{"compound": "cubic Li3Tl", "space_group": "Fm-3m", "method": "DFT-r2SCAN", "volume [Å³/atom]": 18, "measured": "volume = 18.55 Å³/atom (diffraction)"}
{"compound": "Ca3Pd2Bi3", "space_group": "Cmcm", "system": "(170) surface", "method": "r2SCAN+rVV10", "surface energy [J/m2]": 0.7}
{"compound": "hexagonal CaCd7O8", "space_group": "P-6m2", "method": "DFT-r2SCAN", "bulk modulus [GPa]": 116}
{"compound": "NbAl31Bi16Sb16", "space_group": "C2", "system": "(101) surface", "method": "r2SCAN+rVV10", "surface energy [J/m2]": 0.8}
{"compound": "CaSiF6", "space_group": "Fm-3m", "system": "interstitial Na", "method": "DFT-r2SCAN", "remark": "may include the filling of a band", "binding energy of one added Na atom [eV]": -1.64, "voltage for one added Na atom [V]": -1.64}
{"compound": "cubic strontium titanium oxide (1 0 0)", "space_group": "Pm-3m", "method": "r2SCAN+rVV10", "surface energy [J/m2]": 1.6}
{"compound": "orthorhombic MgGa2SiN4 (0 1 0)", "space_group": "Pmn21", "system": "atoms: as cut", "method": "r2SCAN+rVV10", "semilocal ionisation energy [eV]": 6.04, "semilocal electron affinity [eV]": 2.44}
{"compound": "monoclinic magnesium metaniobate (1 0 1)", "space_group": "P21/c", "method": "DFT-r2SCAN", "ionization energy [eV]": 8.4}